* Bi4Si3O12 in I-43d, Pd_Si, 1 in 6: r²SCAN substitution energy E_sub 10.60 eV
* Ni6SiS2(100) surface in I4mm, 3.5 Å film: HSE DOS near EF (about ±0.2 eV) 0.406 states/eV per atom
* NaAlP2S6 in Fdd2, neutral S vacancy (site 1 of 3), 40-atom cell: r2SCAN+D3(BJ)-ATM computed max. energy gap near EF 2.977 eV, computed electronic gap between occupied and empty levels 2.977 eV
* CsAlCl4 in Pnma, (100) surface, 17.5 Å film: PBEsol+D3 CBM depth below vacuum 1.80 eV
* Sr2AuGe3 in Fmmm, Cd_Au, 1 in 4: OFR2 (remark: doubtful: it includes the strain energy of another functional's geometry) substitution energy E_sub 1.13 eV
* Hf4TaSe10 in C2/m, neutral Cu interstitial, 30-atom cell, from the pure elements: HSE06+D3(BJ) (remark: doubtful: it includes the strain energy of another functional's geometry) E_f -0.03 eV
* Ti4AuZnC2 in P-6m2, Al_Zn, 1 in 4: GGA-PBEsol substitution energy E_sub -0.64 eV
* Mg2ZnSi(010) surface in Amm2, 9.7 Å film: GGA-PBEsol specific surface energy 0.95 J/m2
* K2Fe2AlGaH12 in C2: v2-sregTM me* 1.38 m₀
* Hf2TaSe4Te2 in P3m1, S_Te (next to 3 Hf), 1 in 8: HSE06+D3(BJ) DOS near EF (about ±0.4 eV) 0.249 states/eV per atom
* Nb14FePt in P4/mmm, V_Nb[0] (site 3 of 5), 32-atom cell: LDA DOS near EF (about ±0.4 eV) 0.891 states/eV per atom
* Na2Li2V4Se5S3 in Cm: r²SCAN me* 0.91 m₀
* ZnTe in Pmmn: bond-order (force field) volume 30.8 Å³/atom; vs experiment: ZnTe (F-43m): volume 28.22 Å³/atom (diffraction)
* LaCuIn in P31m, Ga substituting for In, 1 in 9: r²SCAN DOS near EF (about ±0.4 eV) 0.597 states/eV per atom
* ZrTi2V2N5 in R-3m, C_N (next to 6 V), 1 in 20: r²SCAN substitution energy E_sub 0.98 eV
* NbReS2Te2 in Imm2: HSE (remark: doubtful: it includes the strain energy of another functional's geometry) formation enthalpy -0.66 eV atom⁻¹
* CuGaGe in F-43m, (110) surface, 4.1 Å film: GGA-PBEsol specific surface energy 0.94 J/m2
* ZrTa2N in P4/nmm: r2SCAN+D3(BJ)-ATM volume 15.3 Å³/atom
* HfRu2Ge in Fm-3m, Pb_Ge, 1 in 8: vdW-DF3-opt1 (remark: doubtful: it includes the strain energy of another functional's geometry) substitution energy E_sub 1.79 eV
* K2PbO3 in Cmc21, P_O (next to 2 Pb), 1 in 18: SevenNet-0+D3(BJ) (machine-learned potential) substitution energy E_sub 4.31 eV
* Cu2InGaSe2Te2(100) surface in C2, 11.8 Å film: GGA-PBEsol specific surface energy 0.57 J/m2
* A15 Nb3Rh, Ti_Nb, 1 in 24: LDA (remark: doubtful: it includes the strain energy of another functional's geometry) substitution energy E_sub -0.45 eV
* AlCl3, Zn substituting for Al in a sheet, 1 in 8: HISS computed max. energy gap near EF 6.927 eV, computed electronic gap between occupied and empty levels 0.270 eV, total magnetization of the cell 1 μ_B, largest local magnetic moment (spin contribution) 0.220 μ_B
* K2MnGeF6 in R-3: r²SCAN me* 0.97 m₀